Computed values

* K4AuBr2Cl (space group #10): r²SCAN bulk modulus B_0 16 GPa
* Mn2IrAl (space group F-43m), (110) surface, 6.2 Å film: r²SCAN magnetic moment 2.06 μ_B/atom
* Ag2NiO2 (space group #166), N_O defect, 7.14% N substitution: GGA-PBEsol a-axis length 2.857 Å, unit cell dimension c 24.83 Å, average nearest-neighbor distance at the 3-coordinate dopant site 1.885 Å, relative change in mean atomic volume -0.152 %
* AgBi2Se3Cl (space group #11), I_Cl defect, 1 in every 4 substituted: HSE (remark: doubtful: it includes the strain energy of another functional's geometry) ΔE_sub 0.83 eV
* CuAgIn4Sb2Se4 (space group C222): r²SCAN ΔE_f -0.40 eV per atom
* CuAsO2, atomically thin sheet: HSE electron affinity χ 1.91 eV
* Ti2TaAl3 (space group #65), neutral V_Ti defect, 36-site supercell: r²SCAN avg. 1NN radial relaxation around the defect (+ outward, − inward) -0.016 Å, maximum change in position of a host atom 0.055 Å
* CoO8Cl2, Br substituting for Cl in a sheet, 1 in 6: GGA-PBEsol IP 7.05 eV
* Sr3Ta4O12 (space group #204), neutral B_i defect, 38-site supercell: TASK electronic DOS in a window of about ±0.4 eV centered on the Fermi energy 0.152 states/eV per atom
* Fr4OCl2 (space group I4/mmm), F substituting for O, 1 in 5: GGA-PBEsol (remark: doubtful: the moment doesn't fit the electron count, so bands are partly filled on this k-mesh) net spin magnetization integrated over the cell 0.750 Bohr magnetons, max. atomic spin moment m_s 0.007 Bohr magnetons
* BaZrO3 (space group #140), Au_Zr defect, 1 in every 8 substituted: AM05 (remark: doubtful) net spin magnetization integrated over the cell 0.109 Bohr magnetons, max. atomic spin moment m_s 0.049 Bohr magnetons
* Sr2As (space group I4/mmm): PBEsol+D3(BJ) calculated band-gap energy 0.00 eV
* Cs2KInBr4 (space group P2/m), neutral Cs-on-K antisite, 32-atom cell: HSE03 calculated largest energy gap near the Fermi level 3.477 eV, calculated energy separation between the highest filled and lowest empty states 3.477 eV
* Ag2CuZn3 (space group #65): PET-OMat-S (machine-learned potential) (remark: without LO-TO splitting) highest phonon wavenumber at q = 0 (without LO–TO splitting) 188 1/cm
* Ag2CdSiS4 (space group #31), Pt_Cd defect, 1 in every 4 substituted: BEEF-vdW (remark: doubtful) calculated largest energy gap near the Fermi level 0.712 eV; vs expt.: undoped Ag2CdSiS4 (Pmn21): band gap 2.56 eV (powder, diffuse reflectance)
* RuGaF6 (space group R-3), neutral F interstitial, 32-atom cell: GGA-PBEsol net spin magnetization integrated over the cell 3 Bohr magnetons, max. atomic spin moment m_s 0.715 Bohr magnetons